DFT results

rigid-ion Morse (force field) run on BaSrZrTiO6 (Pmm2) (remark: doubtful) finished: volume = 13.6 Å³/atom
GGA-PBEsol run on MgZnPb2Sb4 (I-4) finished: volume = 34.1 Å³/atom
GGA-PBEsol run on ordered In₀.₇₅Al₀.₂₅P₀.₇₅As₀.₂₅ (P3m1), +0.75% [0001] uniaxial strain finished: volume = 24.8 Å³/atom
r²SCAN run on B₄NP₃ (R3m) finished: volume = 10.3 Å³/atom
GGA-PBEsol run on tetragonal perovskite BTO, (100)-plane biaxial strain: +1.5% finished: volume = 12.9 Å³/atom [observed: unstrained BaTiO3 (P4mm): volume = 12.85 Å³/atom (diffraction)]
MEAM (force field) run on Ni₃Fe₂Mn (P2/m) finished: volume = 11.6 Å³/atom
rev-vdW-DF2 run on NbReS4 (P-6m2) finished: volume = 18.3 Å³/atom
DFT-LDA run on AgAu (R3̄m) finished: volume = 16.4 Å³/atom
PW91 run on FeSi-type RuSi (P213) finished: volume = 13.5 Å³/atom
GGA-PBEsol run on D022 niobium trialuminide finished: volume = 15.7 Å³/atom
DFT-LDA run on ordered Hg₀.₅Cd₀.₅S (P3m1) finished: volume = 24.0 Å³/atom
PET-OMat-S (machine-learned potential) run on BaSi (barium monosilicide) (Cmcm) finished: volume = 32.0 Å³/atom [observed: volume = 30.97 Å³/atom (diffraction)]
MACE-MPA-0+D3(BJ) (machine-learned potential) run on Ga₂ScN₃ (P3m1) finished: volume = 12.3 Å³/atom
rev-vdW-DF2 run on VSiCSn (R3m) finished: volume = 16.3 Å³/atom
PET-OMat-S (machine-learned potential) run on NiAuO₂ (P4̄m2), +1.2% [110] uniaxial strain finished: volume = 13.0 Å³/atom
Stillinger-Weber (force field) run on ordered Cd₀.₅Zn₀.₅Se₀.₅Te₀.₅ (P3m1), +0.8% [112̄0] uniaxial strain finished: volume = 27.9 Å³/atom